Calculations on a Cr$_{3}$V$_{5}$(110) slab (space group #123) (slab thickness = 6.1 Å) with DFT (PBEsol) yield a γ$_{surf}$ of 3.1 J/m2.

With HSE06 hybrid DFT, we obtain for lead at the silver position (Pb$_{\mathrm{Ag}}$) in 2H-AgAlO$_{2}$ (1/8 substitution) (remark: doubtful) a computed largest energy gap near the Fermi level of 0.903 eV. As measured, undoped AgAlO2 (Pna21) has a band gap of 2.83 eV.